Calculated properties

| Crystal | Symmetry | System | Method | Remark | Magnetic moment [μB/atom] | expt. |
|---|---|---|---|---|---|---|
| orthorhombic Mn$_{2}$Pd$_{4}$SiGe | Amm2, No. 38 | FM | MS-B86bl | - | 1.1 | - |
| monoclinic Mn$_{2}$TiS$_{4}$ | Cm, No. 8 | - | DFT (r2SCAN) | - | 1.4 | - |
| tetragonal AlVTa$_{2}$O$_{8}$ | I-4, No. 82 | - | DFT (r2SCAN) | - | 0.2 | - |
| hexagonal FeGaO$_{3}$ (gallium ferrite) | P6$_{3}$/mmc, No. 194 | - | WC | - | 1.0 | FeGaO3 (orthorhombic Pc2_1n, Pna21): saturation moment per atom = 0.09 μB (ceramic, 5 K, vibrating sample magnetometry) |
| cubic Cs$_{2}$KVBr$_{6}$ | Fm-3m, No. 225 | FM | DFT (r2SCAN) | - | 0.2 | - |
| PtNiF2 | R-3m | +3.6% biaxial strain in the (0001) plane, other dimensions held | DFT (LDA) | - | 0.5 | - |
| tetragonal MnCu$_{4}$Hg$_{5}$ | P4/mmm, No. 123 | - | DFT (LDA) | - | 0.3 | - |
| Ce2MoO6 | I-42m | - | DFT (r2SCAN) | - | 0.2 | - |
| tetragonal Fe$_{4}$Ni | I4/m, No. 87 | - | OFR2 | - | 2.2 | Fe0.8Ni0.2 (alloy): saturation moment per atom = 2.22 μB |
| orthorhombic Co$_{4}$AgNiAl$_{2}$ | Cmmm, No. 65 | - | DFT-PBEsol | - | 0.6 | - |
| CrSCl | Pmmn | - | LDA (VWN)+U | - | 1.0 | - |
| tetragonal LaCuSb$_{2}$O$_{7}$Cl | P4/mmm, No. 123 | at 6 gigapascals | MS0 | doubtful: the run may have ended in a false, metastable or unconverged electronic or spin state | 0.0 | - |
| TiVO4 | I41md | - | AM05 | - | 0.2 | - |
| hexagonal CsPuCO$_{5}$ | P6$_{3}$/mmc, No. 194 | - | HISS | - | 0.4 | - |
| monoclinic MnV$_{5}$B$_{8}$ | C2, No. 5 | - | hybrid DFT (HSE06) | - | 0.2 | - |
| tetragonal Ag$_{2}$MnCl$_{4}$ | I-4, No. 82 | - | PBEsol+SOC | - | 0.7 | - |